GeSeTe, atomically thin sheet, isotropic in-plane strain of +1% by SOGGA (remark: without LO-TO splitting) → highest optical phonon frequency at Γ 247 cm-1
orthorhombic indium monosulfide (No. 58), -3% uniaxial deformation along [100] by DFT (PBEsol) (remark: doubtful: it relaxed to a cell whose proportions differ from the given one's by over 8%) → atomic volume 23 Å³/atom; vs experiment: unstrained InS (Pnnm): volume 23.29 Å³/atom (diffraction)
tetragonal CdZnTe₂ (No. 115) by GLLB-SC → electron band mass 0.09 m0
Ti3NbAl2 (P4/mmm) by DFT (PBEsol) → atomic volume 16 Å³/atom
UPt (Cmcm) by DFT (PBEsol) (remark: doubtful: a label or description may not fit the structure that was computed) → magnetic moment per atom 0.5 Bohr magnetons per atom; vs experiment: saturation moment per atom 0.1 μB (CrB type, approximate, magnetization)
tetragonal lead zinc tungstate (No. 87) by r2SCAN meta-GGA → absorption edge at α = 10 μm⁻¹ 3.319 eV, R at 589 nm 22.03 %, refractive index n (λ = 589 nm) 2.769, optical extinction coefficient at a wavelength of 589 nm 0.000, refractive index n (λ = 193 nm) 2.317, optical extinction coefficient at a wavelength of 193 nm 1.444
tetragonal YNi₄Si₆ (No. 121), using the YRu₄Si₆ cell parameters by MS0 → DOS within ~0.4 eV of EF 0.442 states/eV per atom
MnRhCoSi (F-43m), -1% biaxial strain in the (001) plane by DFT-LDA → magnetic moment per atom 1.2 Bohr magnetons per atom